L12 HfPt$_{3}$ / vdW-DF2 / calculated energy gap: 0.0 eV
Sr$_{3}$ZnGa$_{3}$Si$_{2}$ [P$\bar{6}$2m, hexagonal] / r²SCAN / calculated energy gap: 0.0 eV
NbMo$_{4}$Pt$_{2}$Rh [P$\bar{4}$m2, tetragonal] / SOGGA11 / calculated energy gap: 0.0 eV
CaAgO$_{2}$ [C2/m, monoclinic] / HSE / calculated energy gap: 1.3 eV
ordered Ga$_{0.25}$Al$_{0.75}$N [Amm2, orthorhombic], uniaxial strain ∥ [100]: +1% / evGW0@PBEsol / calculated energy gap: 4.6 eV [lab value: Ga0.25Al0.75N (alloy, wurtzite, P63mc): band gap 5.25 eV (film, 300 K, deep-UV photoluminescence)]
cadmium monosulfide [P3$_{1}$21, trigonal] / BLYP / calculated energy gap: 0.6 eV [lab value: CdS (wurtzite, zincblende): band gap 2.42 eV (300 K, direct)]
YPb$_{2}$ [Cmcm, orthorhombic], under biaxial strain of -0.75% in the (100) plane / HSE / calculated energy gap: 0.0 eV
Hf4SnPbAs6 [I-42m], +0.8% biaxial strain in the (100) plane / HSE / calculated energy gap: 0.0 eV
ordered Mg$_{0.5}$Cd$_{0.5}$S [I4$_{1}$/amd, tetragonal] / mBJ / calculated energy gap: 2.1 eV
RbBrCl$_{2}$ [R$\bar{3}$m, rhombohedral] / HSE / calculated energy gap: 3.8 eV
chlorine monofluoride [P2$_{1}$/c, monoclinic] / HSE06+D3 / calculated energy gap: 4.4 eV
LiCd$_{2}$GaS$_{4}$ [I$\bar{4}$2m, tetragonal], under biaxial strain of +3% in the (001) plane / HSE / calculated energy gap: 3.0 eV